First-principles data

## WHf₃Si₄ (Pmm2), lattice fixed to that of WTi₃Si₄
GGA-PBEsol results
density of states within about 0.2 eV of the Fermi level: 0.417 states/eV per atom

## Sn6GeSi3 (Cm)
r2SCAN meta-GGA results
remark: doubtful
density of states within about 0.2 eV of the Fermi level: 0.032 states/eV per atom

## Al₄HfZrC₅ (R3m), +0.75% isotropic strain within the (0001) plane
GGA-PBEsol results
volume: 11.9 Å³/atom

## Cu₂PbO₂ (C2/c)
MACE-MPA-0 (machine-learned potential) results
volume: 15.7 Å³/atom
expt.: volume = 15.08 Å³/atom (diffraction)

## ZrNbN2 (P-6m2)
GGA-PBEsol results
density: 7.969 g/cm³
mean distance to the nearest neighbour: 2.215 Å
lattice constant a: 3.043 Å
lattice constant c: 5.514 Å
mean distance from the Zr site to its 6 nearest neighbours: 2.270 Å

## Rh₃O₄ (Fd3̄m)
GGA-PBEsol results
density: 7.772 g/cm³
mean distance to the nearest neighbour: 2.040 Å
lattice constant a: 8.605 Å
mean distance from the Rh site to its first shell of neighbours: 2.045 Å

## NaAuTe (P4/nmm)
PBE+SOC results
remark: without LO-TO splitting
top optical phonon: 144 cm-1

## InGaAsSb (Pmm2), uniaxial strain ε = +2.4% along [100]
DFT-LDA results
volume: 28.3 Å³/atom

## ScPb₂BiO₆ (Amm2)
GGA-PBE results
density: 8.363 g/cm³
mean distance to the nearest neighbour: 2.146 Å
lattice constant a: 8.382 Å
lattice constant b: 5.979 Å
lattice constant c: 6.056 Å
mean distance from the Bi site to its 4 nearest neighbours: 2.100 Å

## As₃AlB₂N₆ (Amm2)
rev-vdW-DF2 results
density of states within about 0.4 eV of the Fermi level: 0.259 states/eV per atom

## WMoO₆, nanosheet, biaxial strain ε_∥ = +3%
HSE06@PBE results
remark: doubtful
ionization energy: 10.11 eV

## trigonal tellurium, -1.5% isotropic strain within the (101̄0) plane
GGA-PBE results
remark: doubtful: the gap is so narrow that the bands may be inverted
hole mass (harmonic mean over directions): 0.152 m_e
expt.: unstrained Te (P3121): hole mass = 0.19 m_e (density-of-states)

## cubic strontium titanium trioxide, uniaxial strain ε = -2.4% along [111]
SevenNet-0 (machine-learned potential) results
energy relative to the unstrained cell: 5.547 meV/atom
uniaxial stress, positive in tension: -6.058 GPa

## TiTaGeSi₃ (C2)
GGA-PBE results
volume: 15.0 Å³/atom

## InGa₃O₆ (Cm)
GGA-PBEsol results
shortest distance from In to its first shell of neighbours: 2.107 Å
longest distance from In to its first shell of neighbours: 2.196 Å

## Mn₂FeNi₃ (Pmmm), uniaxial strain ε = -3% along [100]
vdW-DF-cx results
density of states within about 0.2 eV of the Fermi level: 1.260 states/eV per atom
spin polarisation near the Fermi level: 19.11 %
largest spin moment on one atom: 2.315 μB

## YSc4InN6 (Cm), -3% uniaxial strain along [010]
DFT-LDA results
hole mass (harmonic mean over directions): 0.379 m_e

## Hf₃Zr₂Se₁₀ (P3̄m1), -0.5% isotropic strain within the (0001) plane
PBE+D3(BJ) results
strain normal to the (0001) plane: 0.188 %

## Ca3SeTe2 (P-6m2)
GGA-PBEsol results
hole mass (harmonic mean over directions): 0.426 m_e
shear modulus (Hill average): 25.01 GPa
Young's modulus (Hill average): 62.83 GPa
elastic constant C11: 72.01 GPa
elastic constant C12: 27.58 GPa

## PbSnHfTiO6 (F-43m), at 6 GPa
PET-MAD-S 1.6 (machine-learned potential) results
volume: 12.6 Å³/atom

## Ca₂TiSnO₆ (P4/mmm)
r2SCAN meta-GGA results
remark: doubtful
mean electron mass: 0.69 m_e

## BaSrRu₂O₆ (Imm2), -1% isotropic strain within the (001) plane
HSE06 hybrid DFT results
net moment: 0.40 μB/atom

## CuAuSn₈ (C222)
GGA-PBE results
bulk modulus: 51 GPa

## monoclinic zirconium(IV) oxide (P2₁/c), -0.75% isotropic strain within the (001) plane
MACE-MPA-0 (machine-learned potential) results
energy relative to the unstrained cell: 1.438 meV/atom
mean in-plane stress, positive in tension: -2.539 GPa